According to r²SCAN, a neutral O-site vacancy in trigonal InSiAsO6 (P-31c) (O-rich conditions) has a defect formation energy of 4.48 eV. At the r²SCAN+U level, tetragonal Mg6ThO8 (P4/nmm) shows a volume of 10.5 Å³/atom. According to HSE, BPS4 (P21) has a theoretical least direct gap of 3.58 eV. When BPS4 (alloy, Ibam) is measured, the band gap is 3.3 eV (UV-vis-NIR spectroscopy). At the r²SCAN+rVV10 level, the (210) surface of SnS2 (Pnma) (remark: perhaps lowered by a distortion) shows a surface energy of 0.41 J/m2. According to r²SCAN, Sc16Pt48B (Fm-3m) (no spin) has a density of 16.48 g/cm³, a cohesive energy of 6.40 eV/atom and a states at Fermi level of 0.634 per eV per atom. At the r²SCAN+rVV10 level, orthorhombic Ba2CdO3 (Immm) shows a net moment of 0.00 μB/atom. According to r²SCAN+rVV10, monoclinic Tl3CdCl5 (C2/m) has an energy of formation of -1.26 eV/atom. According to r²SCAN, hexagonal Ta4GeC2Sb2 (P63/mmc) has a net moment of 0.00 μB/atom. At the r²SCAN level, tetragonal Pd4Sn (I4/m) shows a theoretical band gap of 0.00 eV. According to r²SCAN, monoclinic PdHf24Ti7O64 (Cm) has an energy of formation of -3.55 eV/atom. At the r²SCAN+U level, triclinic AuGe7V16O48 (P-1) (remark: the magnetic order is undecided) shows a largest atomic moment of 0.84 μB, a magnetisation of 0.14 T and a lead of parallel spins over the best other order of 0.0 meV per magnetic atom. At the the study of doping limits (r²SCAN, against HSE06's band edges) level, ZrGe2O6 (P-31m) shows a p-type doping limit above the valence-band top of 1.48 eV and a n-type doping limit below the conduction-band bottom of 0.83 eV. According to an estimate of Ce³⁺'s light (r²SCAN+U ΔSCF and a learned potential's force constants), Gd3Al5O12 (Ia-3d) has an estimated Stokes shift of Ce³⁺ of 0.33 eV and an estimated width of each of Ce³⁺'s two emission bands at 300 K of 254 meV. At the HSE06+TS (on r²SCAN+D4's structures) level, trigonal ZrPo2 (P-3m1) (scheme: MBD-FI, parts: layers) shows an exfoliation energy in HSE06+TS of 31.1 meV/Å². At the r²SCAN level, orthorhombic MgAl2SiN4 (Pmn21) shows an energy of formation of -1.50 eV/atom. At the r²SCAN level, trigonal BaPa2O6 (P-31m) shows a static permittivity of 14.6. At the HSE level, monoclinic RbSc3Ta2W2O16 (C2/m) shows a theoretical least direct gap of 4.50 eV, a theoretical band gap with spin-orbit coupling of 4.46 eV, a density of 5.23 g/cm³ and an energy above competing phases of 86 meV/atom. At the r²SCAN level, Zr3W2N6 (R-3m) shows a net moment of 0.00 μB/atom. According to r²SCAN, orthorhombic LaTaO4 (Pna21) has an electronic permittivity by r2SCAN of 4.71. In the lab, LaTaO4 (monoclinic P21/c) shows an electronic permittivity of 4.63 (ceramic, 300 K, infrared reflectivity fit). At the r²SCAN+U level, triclinic Ca3CeAgV3O13 (P-1) shows a bulk modulus of 85 GPa. At the r²SCAN level, a cubic NiCu3(111) slab (Pm-3m) (remark: on (111), with the saddle 0.58 eV below the gas) shows a barrier to splitting gaseous H2S in r2SCAN of 0.00 eV. According to r²SCAN, rhombohedral ScZr2TlC2S2 (R3m) has a density of 6.24 g/cm³, a cohesive energy of 5.97 eV/atom and a states at Fermi level of 0.103 per eV per atom. At the r²SCAN level, monoclinic Mg6TaSb2N9 (C2/m) shows an energy of formation of -0.78 eV/atom. At the r²SCAN level, NaSiAsTe (Pca21) shows a bulk modulus of 27 GPa. According to r²SCAN+rVV10, LiGdHg16Be2Se20 (P-4) (remark: the magnetic order is undecided) has a net moment of 0.17 μB/atom. At the r²SCAN level, hexagonal MgWN2 (P-6m2) shows an energy above competing phases of 28 meV/atom. At the HSE level, orthorhombic Li4V2O7 (P212121) shows a theoretical least direct gap of 5.16 eV. According to LAK, chalcopyrite-type BeSiP2 has a volume of 16.9 Å³/atom. At the r²SCAN level, cubic VFeOsAl (F-43m) shows a bulk modulus of 261 GPa. According to r²SCAN, rhombohedral KSc2HfTaN5 (R3m) has a net moment of 0.00 μB/atom. At the r²SCAN level, orthorhombic Ba6Mg20In3 (Imm2) shows a net moment of 0.03 μB/atom. At the RPBE level, the (001) surface of Pd5AgAu3In (C2/m) shows an adsorption energy of whole O2 in RPBE of -0.18 eV.